Computed values

Compound & Space group & Functional & Cell volume per atom [Å^3/atom] & experimental value \\
\hline
ordered GeS$_{0.25}$Se$_{0.25}$Te$_{0.5}$ & Cm & PBEsol & 23.4 & - \\
PdNi & C2/m & PBEsol & 12.6 & - \\
alpha-GeTe & R3m & PET-MAD-S 1.6 (machine-learned potential) & 27.9 & GeTe (Fm-3m): volume = 26.81 Å³/atom (diffraction) \\
Na$_{2}$BiSbSe$_{4}$ & #74 & MACE-MPA-0 (machine-learned potential) & 27.0 & - \\